Calculated properties

Crystal	Space group	Case	Theory	Remark	Result	lab value
HAlO₂	#160	-	vdW-DF-C09	-	calculated bandgap 6.0 eV	-
CoPdSi4	R-3m	-	GGA-PBEsol	-	bulk resistivity at room temperature 12 micro-ohm cm	-
scheelite-type scandium vanadate	-	-1% biaxial strain parallel to (110)	PET-OMAD-S (machine-learned potential)	-	volume per atom 10 Å³/atom	unstrained ScVO4 (I41/amd): volume 11.72 Å³/atom (diffraction)
RbCaBr3	Pm-3m	-	DFT-LDA	-	calculated Eg (direct) 4.192 eV	-
LaNb2Ru3	P4/mmm	+1.6% biaxial strain in the (100) plane	GGA-PBEsol	without LO-TO splitting	highest optical phonon frequency at Γ 252 cm-1	-
CdCu2O3	Pmmn	-	r²SCAN	doubtful: two programs disagree under PBEsol	unit cell dimension c 3.585 Å	-
YAgSn	#216	-	PET-OMat-S (machine-learned potential)	-	longitudinal wave speed cL in a polycrystal 4.036 km/s; transverse elastic wave velocity in the polycrystal 2.177 km/s; Debye temperature from elastic constants 245.5 K	-
InGaAl₂Sb₂As₂	#8	-	r²SCAN	-	min. optical phonon freq. at Γ (imag. as negative) 41.52 cm-1	-
Sr₂AgAs	#166	-	HSE	-	calculated bandgap 1.0 eV	-
Rb₂KIrF₆	#225	-	rev-vdW-DF2	-	volume per atom 18 Å³/atom	-
Y₂ZnAl₆	#12	-	r²SCAN	-	calculated bandgap 0.0 eV	-
TiMoSi₂C₄	#156	under an applied pressure of 12 GPa	PET-OMat-S (machine-learned potential)	without LO-TO splitting	highest optical phonon frequency at Γ 825 cm-1	-